According to r2SCAN+U, with HSE06's ε∞, Fe3PaO8 (space group Cmmm) has an ε(0) of 25.4.
At the r2SCAN+U level, double perovskite TiMgSm2O6 shows an ε(0) of 22.7. In experiments on it, the static permittivity is 25 (ceramic, at 10 GHz).
According to r2SCAN+U, with HSE06's ε∞, pyrochlore Lu2V2O7 (space group Fd-3m) has an ε(0) of 150.9.
According to r2SCANh, Sr4BaO5 (space group No. 166) has an ε(0) of 20.2.
At the r²SCAN level, ZrAuIn (space group F-43m) shows an ε(0) of 23.6.
At the r2SCANh level, GaInCu2S4 (space group No. 82) shows an ε(0) of 9.4.
At the r2SCANh level, Ag2MgGeSe4 (space group I-4) shows an ε(0) of 8.8.
At the r2SCANh level, orthorhombic LaInO3 (space group Pnma) shows an ε(0) of 23.6. Experiment gives LaInO3 (Pnma) a static permittivity of 39 (perovskite).
According to r²SCAN, RbK2TbV2O8 (space group P-3m1) has an ε(0) of 10.3.
According to r2SCAN, with HSE06's ε∞, AlGd3S6 (space group No. 36) has an ε(0) of 12.6.
According to HSE, ZrGe7O16 (space group Immm) has an ε(0) of 24.9.
According to r²SCAN, chalcopyrite SnZnP2 (space group No. 122) has an ε(0) of 12.8. As measured, it has a static permittivity of 10 (chalcopyrite, 300 K).
At the r2SCAN, with HSE06's ε∞ level, Mn4O7 (space group P-1) shows an ε(0) of 15.1.
At the r2SCANh level, Nd2Sn2O7 (space group Fd-3m) shows an ε(0) of 16.5.
According to r2SCANh, GaP has an ε(0) of 10.9. When it is measured, the static permittivity is 11.1 (zincblende, 298 K).
According to B3LYP, Zn2GeS4 (space group I-42m) has an ε(0) of 8.4.
At the HSE level, GaSm3O6 (space group No. 36) shows an ε(0) of 14.0.
According to HSEsol, ZnMg3Te4 (space group No. 121) has an ε(0) of 8.0.
According to r²SCAN, Al3CoO6 (space group No. 146) has an ε(0) of 9.7.
According to PBE0, hafnon (HfSiO4) has an ε(0) of 11.2. In the lab, HfSiO4 (I41/amd) shows a static permittivity of 9.71 (powder, LCR meter at 1 MHz).
At the HSEsol level, ZnMgSi2P4 (space group No. 82) shows an ε(0) of 10.3.
At the HSE level, antifluorite Mg2Ge shows an ε(0) of 20.8. Measurements on Mg2Ge (Fm-3m) find a static permittivity of 21.7.
According to r2SCAN+U+rVV10, with HSE06's ε∞, W4Gd2O15 (space group No. 2) has an ε(0) of 12.2.
At the HSE level, CaGeTe2 (space group No. 6) shows an ε(0) of 23.2.